Simulation summary

N (P-1), +0.75% uniaxial strain along [010]; rev-vdW-DF2; theoretical bandgap: 6.62 eV [experiment: N2 (Pa-3): optical gap 8.5 eV (film, 6 K, VUV absorption)]
LiAuAl2Se4 (lithium gold aluminum selenide) (I-42m); DFT-HSE06; theoretical bandgap: 2.21 eV
Fe6C3N2 (R-3m), at 4 GPa; DFT-HSE06; theoretical bandgap: 0.00 eV
Ti4O4TeS3 (I4mm), on the lattice of Zr4O4TeS3; HSE06+D3(BJ); theoretical bandgap: 0.83 eV
Sn3S4Se2, two-dimensional structure, +3% biaxial strain in its plane; HSE06@PBE; theoretical bandgap: 1.80 eV
Sc2In2GaN5 (scandium indium gallium nitride) (R3m), at 5 GPa; SCAN; theoretical bandgap: 2.22 eV
Hf2O3 (hafnium oxide) (C2/m), -1.5% uniaxial strain along [010]; DFT-HSE06; theoretical bandgap: 0.00 eV
CdPb4S5 (cadmium lead sulfide) (I4/mmm), +2% uniaxial strain along [100], other dimensions held; evGW@r2SCAN; theoretical bandgap: 1.29 eV
intermetallic V3In (P4/mmm), on the lattice of Nb3In; HISS; theoretical bandgap: 0.00 eV [experiment: unstrained V3In (phase not stated): band gap 0 eV (a metal, no gap)]
As2S3O2 (C2/c); r2SCAN+D3(BJ); theoretical bandgap: 0.00 eV
Pb2Ti4O9F2 (C2/m), -1% biaxial strain in the (010) plane; PBE0; theoretical bandgap: 4.46 eV [experiment: unstrained Pb2Ti4O9F2 (C2/m): optical gap 3.0 eV (at an unstated temperature, by diffuse reflectance spectroscopy)]
Mo2RhS2Se4 (P3m1); DFT-HSE06; theoretical bandgap: 0.00 eV
CdHgZn2S4 (cadmium mercury zinc sulfide) (Fmm2); DFT-HSE06; theoretical bandgap: 2.05 eV
Ir8Ge (iridium germanide) (I4/mmm), +3% biaxial strain in the (110) plane; DFT (LDA); theoretical bandgap: 0.00 eV
tetragonal CaTiO3 perovskite, -3% biaxial strain in the (001) plane; DFT-PBEsol; theoretical bandgap: 2.32 eV [experiment: unstrained CaTiO3 (Pnma): band gap 3.5 eV (approximate value)]
Bi5As4Te (Immm), at 1 GPa; mBEEF; theoretical bandgap: 0.00 eV